Task: estimate the PBEsol+SOC result for Ta2W (space group Fmmm) (uniaxial strain ε = +0.75% along [100]).
Answer: density of states within about 0.2 eV of the Fermi energy 0.927 states/eV per atom and mean carrier speed at the Fermi energy 5.483 10⁵ m/s

Task: estimate the PBE result for KYTi2O6 (space group P4/mmm) (using the KYSn2O6 cell parameters).
Answer: calculated band gap E_g 1.4 eV

Task: estimate the PBEsol result for VCuBr2F (space group P2/m) (at 5 GPa).
Answer: volume 18 Å³/atom

In the lab, BaCo2As2 (ThCr2Si2-type tetragonal, I4/mmm) shows a = 3.958, c = 12.67 Å (x-ray diffraction).
Q: What does PBE give for ThCr2Si2-type BaCo2As2 (space group I4/mmm) (no spin)?
A: The unit cell dimension a is 3.898 Å, the lattice parameter c is 12.93 Å, the crystallographic density D_x is 6.849 g cm⁻³ and the mean nearest-neighbor separation is 2.541 Å.

Task: estimate the PBEsol result for ZrGe2Si3N8 (space group C2).
Answer: lowest zone-center optical phonon frequency (negative if imaginary) 114.7 cm⁻¹, relative permittivity ε_r (electronic contribution, averaged over directions) 5.994 and directionally averaged long-wavelength refractive index 2.448

Task: estimate the LDA result for BiSbTe3 (space group C2).
Answer: volume 31 Å³/atom

Q: What does SevenNet-0 (machine-learned potential) give for Sc2InGaO6 (space group P-6m2)?
A: The formation enthalpy is -2.6 eV atom⁻¹.

Q: What does PET-OMat-S (machine-learned potential) give for Ru2NiCu (space group Cm) (remark: without LO-TO splitting)?
A: The highest Γ-point phonon frequency is 271 cm⁻¹.

Q: What does rev-vdW-DF2 give for ordered Ge0.25Si0.75O2 (space group Cmmm) ((001) biaxial strain, ε = +1.6%)?
A: The calculated smallest valence-to-conduction band gap at the same k-point is 3.665 eV.

Q: What does GFN1-xTB (tight binding) give for SnGe7 (space group R3m) (+1.5% biaxial strain in the (0001) plane)?
A: The density of states within about 0.2 eV of the Fermi energy is 0.054 states/eV per atom, the E_strained − E_unstrained is 4.062 meV per atom and the mean in-plane stress (negative in compression) is 1.658 GPa.

Q: What does LDA give for ruthenarsenite (RuAs) (uniaxial strain ε = -3% along [001])?
A: The density of states within about 0.2 eV of the Fermi energy is 0.957 states/eV per atom.

Task: estimate the PET-MAD-S 1.6 (machine-learned potential) result for Mo3IrCuAl3 (space group P3m1) (+2% biaxial strain parallel to (0001), zero out-of-plane strain).
Answer: E_strained − E_unstrained 13.86 meV per atom and mean in-plane stress (negative in compression) 6.802 GPa

Task: estimate the MACE-MPA-0 (machine-learned potential) result for CuAl3 (space group C2/m) (uniaxial strain ε = -1.2% along [100]).
Answer: lowest zone-center optical phonon frequency (negative if imaginary) 86.42 cm⁻¹

Task: estimate the PBEsol result for RuCuAl (space group Imma).
Answer: crystallographic density D_x 7.681 g cm⁻³, mean nearest-neighbor separation 2.519 Å, unit cell dimension a 4.604 Å, unit-cell parameter b 5.047 Å, lattice parameter c 7.129 Å and ⟨d⟩ from the Ru site to its 6 NNs 2.487 Å

Q: What does PBE+D3(BJ) give for FeSe2 (space group P63/mmc)?
A: The Voigt-Reuss-Hill Poisson ratio ν_VRH is 0.291.

As measured, Li3VO4 (Pmn21) at ambient pressure has an optical gap of 3.87 eV (single crystal, UV-visible transmission edge).
Task: estimate the HSE06 result for Li3VO4 (space group Pmn21) (under an applied pressure of 3 GPa).
Answer: calculated band gap E_g 5.7 eV

Task: estimate the CHGNet 0.3.0 (machine-learned potential) result for Cd3F2Br2Cl2 (space group Fmmm) (uniaxial strain ε = -0.5% along [001]).
Answer: volume 30 Å³/atom

Task: estimate the WC result for Ir3Ni3GeSi2 (space group P-6) ((0001) biaxial strain, ε = -2.25%).
Answer: density of states within about 0.2 eV of the Fermi energy 0.551 states/eV per atom

Q: What does WC give for Ga5AlAs6 (space group P3m1)?
A: The calculated smallest valence-to-conduction band gap at the same k-point is 0.547 eV.

Task: estimate the MACE-MPA-0 (machine-learned potential) result for CdZnSSe (space group Pmm2).
Answer: lowest zone-center optical phonon frequency (negative if imaginary) 57.39 cm⁻¹

Q: What does MACE-MPA-0+D3(BJ) (machine-learned potential) give for ordered Hf0.25Zr0.75O2 (space group P1) (uniaxial strain ε = -1.5% along [001])?
A: The volume is 12 Å³/atom.

Task: estimate the PBE result for Te3MoO12 (space group R-3) (+1% biaxial strain in the (0001) plane, other dimensions held).
Answer: mean in-plane stress (negative in compression) 2.339 GPa

Q: What does PBEsol give for Li2CaSiO4 (space group P3121) (uniaxial strain ε = +2.4% along [0001]) (remark: doubtful)?
A: The hole effective mass (harmonic mean over directions) is 4.874 m_0.

Task: estimate the LDA result for TlScF4 (space group P4/mmm) (remark: doubtful).
Answer: hole effective mass (harmonic mean over directions) 1.230 m_0

Task: estimate the PET-OMAD-S (machine-learned potential) result for RuCu (space group Pm-3m).
Answer: formation enthalpy 0.5 eV atom⁻¹

Q: What does r2SCAN give for HfZrNb2N4 (space group Pmm2)?
A: The density of states within about 0.2 eV of the Fermi energy is 0.416 states/eV per atom.

Q: What does PBEsol give for cubic CsSnI3 (space group Pm-3m) (-1.6% biaxial strain in the (111) plane) (remark: doubtful)?
A: The E_strained − E_unstrained is 1.543 meV per atom.

Task: estimate the rVV10 result for WPtSe4 (space group P2/m) (at 1 GPa).
Answer: calculated band gap E_g 0.0 eV

Q: What does GFN1-xTB (tight binding) give for SnGeC14 (space group P-4m2) (+1% biaxial strain in the (001) plane, other dimensions held)?
A: The E_strained − E_unstrained is 3.830 meV per atom and the mean in-plane stress (negative in compression) is 8.241 GPa.

Q: What does PBEsol give for a sheet of GeSe (+1% biaxial strain in its plane) (remark: without LO-TO splitting)?
A: The highest Γ-point phonon frequency is 241 cm⁻¹.

Q: What does MACE-MPA-0 (machine-learned potential) give for Zn2SnSiO6 (space group R3) ((0001) biaxial strain, ε = -1.2%)?
A: The E_strained − E_unstrained is 3.787 meV per atom and the mean in-plane stress (negative in compression) is -4.779 GPa.

Q: What does PBE give for HfSi6C7 (space group R3m)?
A: The formation enthalpy is -0.2 eV atom⁻¹.